Calculated properties

We ran optB88-vdW on an isolated sheet of SnZrS2Se2 (+1% uniaxial strain along a shortest lattice vector) (remark: doubtful: the cells may differ in a second way, such as a distortion that only some of them made, so their differences needn't come from the stated change) and found that its 2D uniaxial stress σ (positive in tension) is 0.357 N/m. We ran DFT-PBEsol on trigonal ZnCd2S2Se (P3m1, No. 156) (+0.75% biaxial strain in the (0001) plane) and found that its calculated minimum direct band gap is 0.641 eV. When hexagonal WN2 (P-6m2, No. 187) (+2% uniaxial strain along [1-100]) is calculated with DFT-PBE (remark: without LO-TO splitting), the highest phonon wavenumber at q = 0 (without LO–TO splitting) is 1048 cm-1. We ran SevenNet-l3i5+D3(BJ) (machine-learned potential) on orthorhombic ZrSiO4 (Cmmm, No. 65) and found that its heat of formation is -2.86 eV atom⁻¹. In experiments on ZrSiO4 (phase not stated), the formation enthalpy is -2033.4 kJ/mol (298 K). We ran SevenNet-0 (machine-learned potential) on orthorhombic NbHfSrBaO6 (Pmmm, No. 47) and found that its atomic volume is 14.3 Å^3/atom. When monoclinic PbAg2O2 (C2/c, No. 15) is calculated with MACE-MPA-0 (machine-learned potential), the atomic volume is 18.8 Å^3/atom. Experimentally, it has a volume of 17.34 Å³/atom (diffraction). When TiNbB2 (P4/mmm) is calculated with DFT-PBEsol, the average DOS within approximately ±0.2 eV of the Fermi level is 0.358 states/eV per atom and the average band velocity magnitude at EF is 6.628 10⁵ m/s. When tetragonal NiPtSi2 (P4mm, No. 99) is calculated with r²SCAN+rVV10, the average DOS within approximately ±0.2 eV of the Fermi level is 0.242 states/eV per atom and the average band velocity magnitude at EF is 5.899 10⁵ m/s.